Calculated properties

- La₂Sc₃O₇ (No. 12), pH: 7: a Pourbaix diagram (r2SCAN, with tabulated energies of ions and oxides) aqueous decomposition free energy ΔG_pbx at 1.23 V and pH 7 0.44 eV/atom, proportion of atoms other than O and H forming aqueous or gaseous species at 1.23 V and pH 7 40 %, V(O-containing solid products)/V(parent) at pH 7, E = 1.23 V 0.6
- MgCu2 (Fd-3m), pH: 7: a Pourbaix diagram (r2SCAN, with tabulated energies of ions and oxides) aqueous decomposition free energy ΔG_pbx at 1.23 V and pH 7 3.00 eV/atom, proportion of atoms other than O and H forming aqueous or gaseous species at 1.23 V and pH 7 33 %, V(O-containing solid products)/V(parent) at pH 7, E = 1.23 V 1.0